KNbO3 in P4mm, +3.6% shear strain between [110] and [001] by evGW@r2SCAN => calculated band gap Eg 4.1 eV
tetragonal Ca4 O10 Zr3 in #139 by PBEsol => calculated band gap Eg 3.1 eV
Cd2SnZn2Te5 in Cc by DSH => calculated band gap Eg 1.6 eV
NbCo2Pt in Fm-3m by AM05+SOC => calculated band gap Eg 0.0 eV
cubic Br2 Ni1 in #205 by PBEsol (remark: not the ground state; doubtful) => calculated band gap Eg 0.0 eV; vs experimental value: Br2 Ni1 (phase not stated): band gap = 3.5 eV (charge-transfer gap)
tetragonal Mg2 S4 Se1 Zn3 in #119 by PBEsol => calculated band gap Eg 2.3 eV
tetragonal La2 Sb1 in #139, +2.4% biaxial strain in the (001) plane by r²SCAN => calculated band gap Eg 0.0 eV; vs experimental value: unstrained La2 Sb1 (I4/mmm): band gap = 0 eV (a metal, no gap)
trigonal Nb2 O6 Sr1 in #162, -2.4% biaxial strain in the (0001) plane by HSE06 => calculated band gap Eg 5.5 eV; vs experimental value: unstrained Nb2 O6 Sr1 (P21/c): band gap = 4.18 eV (powder, UV-vis diffuse reflectance absorption edge)
monoclinic Bi1 In1 Sn1 in #8 by HSE06 => calculated band gap Eg 0.0 eV
monoclinic As3 La4 P1 Pd2 Pt2 in #8, Cm order by r2SCAN-L => calculated band gap Eg 0.0 eV
hexagonal C1 Pb1 Y2 in #194 by MS0 => calculated band gap Eg 0.0 eV
MgAg2ZrSe4 in I-4, +2.4% biaxial strain in the (001) plane by rMS-RPBEl => calculated band gap Eg 1.7 eV
tetragonal Cd1 H10 K6 Zn1 in #121, -1% biaxial strain in the (001) plane by PBEsol => calculated band gap Eg 3.4 eV
orthorhombic Au2 Se3 Si1 in #36, on the lattice of Ag2SiSe3 by r²SCAN => calculated band gap Eg 1.6 eV
cubic Mo3 Rh1 in #223 by GW (G0W0 from PBEsol) => calculated band gap Eg 0.0 eV
orthorhombic B2 Fe1 Pd1 in #74, spins ferromagnetic by LDA => calculated band gap Eg 0.0 eV
tetragonal Cu2 S4 Si1 Sr1 in #112, at 6 GPa by HSE06 => calculated band gap Eg 2.1 eV; vs experimental value: Cu2 S4 Si1 Sr1 (trigonal) at ambient pressure: band gap = 3.4 eV
SrIn2O4 in Ama2, +0.75% biaxial strain in the (001) plane by HSEsol => calculated band gap Eg 2.7 eV; vs experimental value: unstrained SrIn2O4 (tunnel structure, Pnma): band gap = 3.6 eV
tetragonal Pt4 W1 in #87 by HISS => calculated band gap Eg 0.0 eV
rhombohedral Ge2 Ni1 Ru1 Si2 in #166 by r²SCAN => calculated band gap Eg 0.0 eV
cubic Cu7 W1 in #225, on the lattice of WRh7 by PBEsol => calculated band gap Eg 0.0 eV
trigonal Bi1 In9 Ni5 in #157 by HSE12s => calculated band gap Eg 0.0 eV
Al4ZrGeS10 in Amm2, +0.5% biaxial strain in the (100) plane by HSE06 => calculated band gap Eg 1.4 eV
monoclinic O4 Ru1 in #15, at 6 GPa by B1WC => calculated band gap Eg 3.2 eV
La2Pd4Al3Si in P-4m2, +0.8% biaxial strain in the (100) plane by HSE06 => calculated band gap Eg 0.0 eV
hexagonal Bi1 Pd2 Te1 in #187, -2.4% uniaxial strain along [1-100] by HISS => calculated band gap Eg 0.0 eV
orthorhombic Hf4 Mo1 in #69 by HSEsol => calculated band gap Eg 0.0 eV
triclinic Mg4 O8 Sn1 Ti1 in #2, -0.5% biaxial strain in the (001) plane by HSE06 => calculated band gap Eg 4.3 eV
monoclinic Ba2 O8 Si3 in #4, -0.75% biaxial strain in the (001) plane by HSEsol+SOC => calculated band gap Eg 6.2 eV
Mg2BiSbN4 in Pmn21 by TASK => calculated band gap Eg 1.6 eV
trigonal B2 N1 P1 in #156 by r2SCAN+rVV10 => calculated band gap Eg 0.0 eV
tetragonal Ba1 Fe1 La1 O4 in #107 by MS-PBEl => calculated band gap Eg 0.0 eV